compound, space group, theory, result, observed
SrCu2ZnGa, Imm2, DFT (r2SCAN), shear modulus 22.3 GPa; Young's modulus of elasticity 60.2 GPa; Poisson's ratio ν 0.35; calculated density 6.19 g/cm³; inverse volume compressibility 67.1 GPa; elastic anisotropy index Aᵁ 1.5, -
C₁₅H₁₆N₂O₃, P1̄, r2SCAN+rVV10, average Bader volume of C 10.1 Å3; average Bader volume of H 5.4 Å3; average Bader volume of O 15.6 Å3; average Bader volume of N 15.8 Å3, -
Sr2Pd4ZnGe3, P-4m2, DFT (r2SCAN), magnitude of e²qQ/h at the Zn site 9.88 MHz; position of the highest-frequency peak in the zinc NQR spectrum 2.96 MHz, -
Mg₂ZnGa, Amm2, DFT (r2SCAN), interband imaginary permittivity ε″ at 3 eV 12; interband imaginary permittivity ε″ at 5 eV 2.3, -
Sr₅Ca₃Mn₃Ti₅O₂₄, P1, hybrid DFT (HSE06), computed smallest direct gap 2.26 eV, -
CuAu-ordered CuInS2, P-4m2, hybrid DFT (HSE06), computed smallest direct gap 1.12 eV; computed energy gap including spin-orbit interaction 1.09 eV, "CuInS2 (I-42d): band gap = 1.53 eV (bulk); CuInS2 (chalcopyrite, I-42d): band gap = 1.5 eV (298 K)"
Sr₂Rh₃Ir₂B₄, Fmmm, DFT (r2SCAN), "mean ε2 over 800–2500 nm (interband only, no Drude term) 19", -
Sr₂Pt₃InAl₄, P4̄m2, DFT (r2SCAN), average partial charge on strontium by Bader partitioning 1.39 e; average partial charge on platinum by Bader partitioning -2.77 e; average partial charge on indium by Bader partitioning -0.66 e; average partial charge on aluminum by Bader partitioning 1.55 e, -
InTaVO₆, C2/c, r2SCAN+U, "rate of change of the band gap with pressure -6.2 meV/GPa; computed slope of E_g versus the natural logarithm of volume 1.08 eV; computed hydrostatic deformation potential of the lowest direct gap (dE/d ln V) 0.91 eV; normalized volume derivative of the magnetic moment, (V/M)(dM/dV) 0.36; inverse volume compressibility 175 GPa", -
Tl₂Ag₂USe₄, C2/m, r2SCAN+rVV10, average volume per atom 26.3 Å^3/atom, "volume = 25.67 Å³/atom (100 K, diffraction)"
GaW4S8, F-43m, DFT (r2SCAN), "CIE L* 67; a* -3; b* value -4; CIE 1976 a,b chroma 5", -
CaLaFeMoO₆, Pc, r2SCAN+U, stiffness matrix element C11 271 GPa; stiffness matrix element C12 150 GPa; stiffness matrix element C13 121 GPa; stiffness matrix element C22 263 GPa; stiffness matrix element C23 120 GPa; stiffness matrix element C33 294 GPa, -